{"compound": "InAl4P5", "space_group": "I-4", "method": "HSE06", "density [g/cm³]": 2.928, "mean distance to the nearest neighbour [Å]": 2.387, "lattice constant a [Å]": 8.778, "lattice constant c [Å]": 5.558, "mean distance from the P site to its 4 nearest neighbours [Å]": 2.407}
{"compound": "magnesium zinc telluride (MgZnTe2)", "space_group": "P-4m2", "system": "-2.25% (001) biaxial strain", "method": "PBEsol", "calculated smallest direct gap [eV]": 1.643}
{"compound": "Ag3S3SeV", "space_group": "R3m", "method": "PET-OMat-S (machine-learned potential)", "shear modulus (Hill average) [GPa]": 13.69, "Young's modulus (Hill average) [GPa]": 34.49, "elastic constant C11 [GPa]": 36.94, "elastic constant C12 [GPa]": 11.99, "elastic constant C13 [GPa]": 18.94, "elastic constant C33 [GPa]": 44.83}
{"compound": "Co2Ni3Ag", "space_group": "P4/mmm", "system": "+1.5% biaxial strain in the (001) plane", "method": "EAM (force field)", "lowest optical phonon at the zone centre (negative if imaginary) [cm⁻¹]": 75.45}
{"compound": "CN4Zr2", "space_group": "P-3m1", "method": "PBEsol", "elastic constant C33 [GPa]": 319.7, "elastic constant C44 [GPa]": 15.13, "Poisson's ratio (Hill average)": 0.408, "longitudinal speed of sound in a polycrystal [km/s]": 6.688, "transverse speed of sound in a polycrystal [km/s]": 2.639, "elastic Debye temperature [K]": 385.1}
{"compound": "rubidium potassium sulfide (Rb3KS2)", "space_group": "P-4m2", "method": "r²SCAN", "formation energy [eV per atom]": -1.2}
{"compound": "copper(I) oxide", "space_group": "Pn-3m", "system": "uniaxial strain ∥ [111]: +1.5%", "method": "GLLB-SC", "calculated band gap [eV]": 1.1, "measured": "unstrained Cu2O (cuprite, Pn-3m): band gap 2.17 eV"}
{"compound": "lithium silver indium chloride (LiAg3In2Cl6)", "space_group": "C2", "method": "HSEsol", "remark": "doubtful: it includes the strain energy of another functional's geometry", "energy of mixing from Li2InCl3 and Ag2InCl3 in the Immm structure [meV/atom]": 2.098}
{"compound": "ZrIrPdAl intermetallic", "space_group": "F-43m", "method": "LDA", "volume [Å³ per atom]": 16}
{"compound": "barium silver selenide (BaAg2Se2)", "space_group": "I4/mmm", "system": "lattice parameters set to BaAg2S2 values", "method": "DSH", "calculated band gap [eV]": 1.8}
{"compound": "beryllium zinc lead telluride (BeZn2PbTe4)", "space_group": "P-42m", "method": "HSE06", "calculated band gap [eV]": 0.5}
{"compound": "Ir4Ni intermetallic", "space_group": "I4/m", "method": "PBEsol+SOC", "density of states within about 0.4 eV of the Fermi level [states/eV per atom]": 1.164}
{"compound": "Ba3O8P2", "space_group": "R-3m", "method": "PBEsol", "formation energy [eV per atom]": -3.0, "measured": "formation enthalpy -998 kcal/mol, or -3.329 eV/atom (298 K)"}
{"compound": "AlCdSbTe", "space_group": "R3m", "method": "r²SCAN", "formation energy [eV per atom]": -0.4}
{"compound": "HZnOF", "space_group": "Pnma", "system": "+3% shear strain between [100] and [010]", "method": "MN12-SX", "calculated smallest direct gap [eV]": 4.585}
{"compound": "TiNbNi8Ga2 intermetallic", "space_group": "P-1", "method": "r2SCAN+rVV10", "remark": "doubtful: the average over energy may be far from the value at the Fermi level itself, and can even change the other way", "density of states within about 0.4 eV of the Fermi level [states/eV per atom]": 0.641}
{"compound": "2H-cuprous aluminate", "space_group": "P63/mmc", "system": "-3.6% (11-20) biaxial strain", "method": "M11-L", "calculated band gap [eV]": 2.6}
{"compound": "ScCo3B2", "space_group": "P6/mmm", "system": "+3% uniaxial strain along [11-20], other dimensions held", "method": "WC", "calculated band gap [eV]": 0.0}
{"compound": "barium lanthanum tin oxide (BaLaSn2O6)", "space_group": "Fm-3m", "method": "LDA (VWN)", "remark": "doubtful: the average over energy may be far from the value at the Fermi level itself, and can even change the other way", "density of states within about 0.2 eV of the Fermi level [states/eV per atom]": 1.822}
{"compound": "B3N2As", "space_group": "I-4m2", "system": "+0.75% uniaxial strain along [110]", "method": "SCAN", "energy relative to the unstrained cell [meV/atom]": 0.618, "uniaxial stress, positive in tension [GPa]": 3.508}
{"compound": "hafnium zirconium tin nitride (HfZr3Sn2N2)", "space_group": "P3m1", "method": "r²SCAN", "formation energy [eV per atom]": -1.2}
{"compound": "ZnCd2", "space_group": "Fm-3m", "method": "r²SCAN", "calculated band gap [eV]": 0.0}
{"compound": "Ge3Si4Sn", "space_group": "Cm", "system": "-3% (001) biaxial strain", "method": "r²SCAN", "remark": "without LO-TO splitting", "highest zone-center phonon [cm⁻¹]": 513}
{"compound": "tantalum tungsten nitride (TaW2N3)", "space_group": "P4/mmm", "method": "MACE-MPA-0 (machine-learned potential)", "volume [Å³ per atom]": 12}
{"compound": "BaTeSe2", "space_group": "P4mm", "system": "+1% biaxial strain in the (001) plane", "method": "PBEsol", "energy relative to the unstrained cell [meV/atom]": 2.700, "mean in-plane stress, positive in tension [GPa]": 1.398}
{"compound": "cesium rubidium potassium iodide (CsRbK2I4)", "space_group": "P2/m", "system": "under 1 GPa pressure", "method": "WC", "calculated smallest direct gap [eV]": 3.904}
{"compound": "Hf3Rh2Cu", "space_group": "P4/mmm", "method": "r²SCAN", "volume [Å³ per atom]": 17}
{"compound": "RuAl2", "space_group": "I4/mmm", "system": "+2.25% uniaxial strain along [001], other dimensions held", "method": "AM05+SOC", "lowest optical phonon at the zone centre (negative if imaginary) [cm⁻¹]": 241.2}
{"compound": "AlAs2In3Sb2", "space_group": "Pmm2", "system": "+3% [010] uniaxial strain, lateral dimensions fixed", "method": "r2SCAN0", "calculated band gap [eV]": 1.2}
{"compound": "BrClH2Na4O2", "space_group": "Pm", "method": "r²SCAN", "static dielectric constant": 6}
{"compound": "CuLa2S5Sb", "space_group": "Ima2", "method": "HISS", "volume [Å³ per atom]": 22}
{"compound": "RuPt3 intermetallic", "space_group": "I4/mmm", "method": "r²SCAN", "resistivity times mean free path, ρλ (in the basal plane) [10⁻¹⁶ Ω m²]": 5.056, "resistivity times mean free path, ρλ (along c) [10⁻¹⁶ Ω m²]": 9.269}